Simulation summary

formula	space group	system	method	remark	result	experimental value
alpha-W	-	-	rVV10	-	volume per atom 16.5 Å3/atom	volume 15.85 Å³/atom (diffraction)
cubic Cs₂AgBiBr₆	-	-	B3LYP	-	isotropic shear modulus 6.18 GPa; aggregate Young's modulus 16.6 GPa; ν (polycrystalline) 0.348; C11 26.1 GPa; C12 14.2 GPa; C13 14.2 GPa	Young's modulus 22.6 GPa, C11 40.2 GPa (single crystal, 293 K, Brillouin light scattering), C12 17.6 GPa (by inelastic x-ray scattering, on a single crystal)
Na₂CdGe₂S₆	Cc	-	LAK	-	E_form -0.85 eV per atom	-
Ti3O5(OH)2	C2/m	-	PBE	-	volume per atom 12.0 Å3/atom	volume 11.31 Å³/atom (300 K, diffraction)
LiGaS₂	Pna2₁	-	LDA	-	E_form -1.07 eV per atom	-
KI	Fm-3m	on the r2SCAN+rVV10 structure	PBE0	-	calculated minimum direct band gap 5.72 eV	band gap 6.0 eV (rocksalt)
spinel Sn3N4	Fd-3m	-	HSE06	-	incompressibility 197 GPa	bulk modulus 149 GPa (γ, spinel, equation of state)
cubic Lu₂O₃	-	-	B3LYP	-	E_form -3.88 eV per atom	formation enthalpy -448.9 kcal/mol (body-centred cubic, 298.15 K)
Cs₂W₃O₉(TeO₃)	P6₃	-	HSEsol	-	incompressibility 59 GPa	-
Rb4Ge(P2Se6)2	Pca21	-	r2SCAN	-	E_form -0.67 eV per atom	-
cubic Laves phase GdRh₂	-	-	PBE0	-	magnetic moment per atom 2.33 μB per atom	saturation moment per atom 2.343 μB (magnetisation in fields up to 50 kOe)
willemite-type Zn₂GeO₄	-	-	PBE0	-	E_form -1.68 eV per atom	-
NiTa₂O₆	P4₂/mnm	-	HSE06+D3	D3 may have made this false	spin moment per Ni atom 1.72 μ_B	ordered moment 1.93 μB (tri-rutile, for Ni, 2 K, neutron powder diffraction)
tetragonal U₃Si	-	-	r2SCAN+D4	-	magnetic moment per atom 0.39 μB per atom	-
B27-TiB	-	-	PBEsol	-	E_form -0.88 eV per atom	formation enthalpy -160.25 kJ/mol (298 K)
EuIr₂Si₂	I4/mmm	-	rVV10	-	spin moment per Eu atom 6.61 μ_B	-
sillenite Bi₁₂TiO₂₀	-	-	B3LYP	-	calculated energy gap 4.09 eV	band gap 3.1 eV (sillenite, single crystal)
Co₂TiGa	Fm3̄m	-	HSE06	-	spin moment per Co atom 1.62 μ_B	-
NaCeP2Se6	P21/c	-	BEEF-vdW	-	volume per atom 26.9 Å3/atom	volume 25.52 Å³/atom (293 K, diffraction)
B2 CsBr	-	-	r2SCAN+D3	-	E_form -2.06 eV per atom	formation enthalpy -405.4 kJ/mol, or -2.101 eV/atom (cubic, 298 K)
chalcopyrite ZnSnP₂	I4̄2d	structure relaxed at the r²SCAN level	HSE06	on the structure from r²SCAN, of the electrons alone, at long wavelengths	index of refraction (n) 3.12; birefringence magnitude 0.00844	-
rock salt YbS	Fm3̄m	-	r2SCAN-L	-	volume per atom 21.5 Å3/atom	volume 22.87 Å³/atom (diffraction)
zinc blende GaSb	-	-	HSEsol	-	a 6.079 angstrom	a = 6.096 Å (cubic, 300 K)
half-Heusler TiCoSn	-	-	rVV10	-	E_form -0.27 eV per atom	-